Calculated properties

rhombohedral yttrium scandium oxide (YScO₃) in R3̄ by HSE06+D3 => HSE06 maximum zone-center phonon frequency without the non-analytical term correction 644 cm^-1, strongest IR line intensity normalized to the sum of all IR intensities, calculated with HSE06 32 %, HSE06 integrated intensity of the strongest infrared band 1621 km/mol per formula unit, volume-normalised total infrared band strength at the HSE06 level 79.03 km/mol per Å³
monoclinic Os₂GeP₂S in Pm, (010) surface by r²SCAN => surface energy γ 1.75 J/m^2
trigonal titanium oxide (TiO₂) in P3̄1m by HSE06 (remark: without LO-TO splitting) => highest optical phonon frequency at Γ 782 cm^-1; vs experimental value: TiO2 (rutile, P42/mnm): highest zone-centre phonon = 826 cm⁻¹ (Raman)
orthorhombic zinc gallium aluminum oxide (Zn₄Ga₅Al₃O₁₆) in Pmma by r²SCAN => formation energy per atom -2.33 eV atom⁻¹
orthorhombic Al₂Ti₂TaNbO₁₂ in Pma2 by r²SCAN => volume per atom 10.3 Å³/atom
ZrAuIn in F-43m, temperature: 300 by derived from AMSET without the carriers' screening of phonons (r²SCAN's bands fitted to HSE06's, with spin-orbit coupling), and from the phonons' Boltzmann equation (r²SCAN) => maximum p-type thermoelectric figure of merit at 900 K (κL scaled from 300 K) 1.06
monoclinic AgSbS₂ in C2/c, temperature: 300 by Boltzmann equation in PET-MAD, on a structure that the potential relaxed and DFT didn't => coherence (tunnelling) conductivity normalised to total κL at room temperature (BTE, MLIP force constants) 26.00 %, fractional four-phonon scattering rate Γ4/Γ_tot of heat-carrying phonons at room temperature from the Boltzmann transport equation (BTE) using an ML interatomic potential 19.0 %, MFP below which phonons contribute 50% of κ_lat at room temperature (ML potential, BTE) 13.2 nm, BTE-calculated a-axis lattice thermal conductivity κL at room temperature using a machine learning potential (MLP) 0.70 W/m·K, κ_lat along the b axis at room temperature from the phonon Boltzmann equation with a machine-learned potential 0.60 W/m·K, κL,c(300 K) from MLIP + phonon BTE 0.64 W/m·K; vs experimental value: AgSbS2 (alloy, Fm-3m): thermal conductivity = 0.4 W/(m K) (300 K); AgSbS2 (phase not stated): thermal conductivity = 0.5 W/(m K) (298 K)
pyrite-type RhTe₂ by optB88-vdW => formation energy per atom -0.37 eV atom⁻¹